1. MgZnO2 (P3m1), -3% biaxial strain in the (0001) plane: PBEsol cell volume per atom 12 A^3/atom
2. CuSeO<sub>4</sub> (Cmcm, orthorhombic): PBE+U net magnetization 0.2 Bohr magnetons per atom
3. 2H-GaP: PET-OMat-S (machine-learned potential) cell volume per atom 21 A^3/atom [lab value: GaP (F-43m): volume 20.24 Å³/atom (diffraction)]
4. Cd<sub>4</sub>Mg<sub>3</sub>SeTe<sub>6</sub> (Cm, monoclinic), -1% biaxial strain in the (001) plane: PET-OMat-S (machine-learned potential) cell volume per atom 34 A^3/atom
5. SnGeO<sub>4</sub> (I-4, tetragonal), on the lattice of SnSiO4: PBE lowest optical phonon frequency at Γ (imaginary shown as negative) 125.3 cm-1, average electronic part of the relative permittivity 2.994, mean long-wavelength refractive index 1.730, optical birefringence (extraordinary minus ordinary) 0.024
6. CoRh (R-3m, rhombohedral): PBE cell volume per atom 13 A^3/atom
7. Ru<sub>5</sub>Ta<sub>4</sub>Ti (P4/mmm, tetragonal): PET-OMAD-S (machine-learned potential) lowest optical phonon frequency at Γ (imaginary shown as negative) 45.73 cm-1
8. ZnHgSe<sub>2</sub> (P3m1, trigonal): r2SCAN cell volume per atom 26 A^3/atom
9. SnSi2Ge3 (I-4m2), -0.75% biaxial strain in the (001) plane: PBE cell volume per atom 24 A^3/atom
10. Cu3PBi (P-6m2): PBEsol calculated E<sub>gap</sub> 0.0 eV
11. PbSi3C2Ge2 (P3m1), at 6 GPa: GFN1-xTB (tight binding) cell volume per atom 16 A^3/atom
12. SnTaS<sub>2</sub>Te<sub>2</sub> (P-6m2, hexagonal): LDA (remark: doubtful: it includes the strain energy of another functional's geometry) formation energy per atom -0.3 eV per atom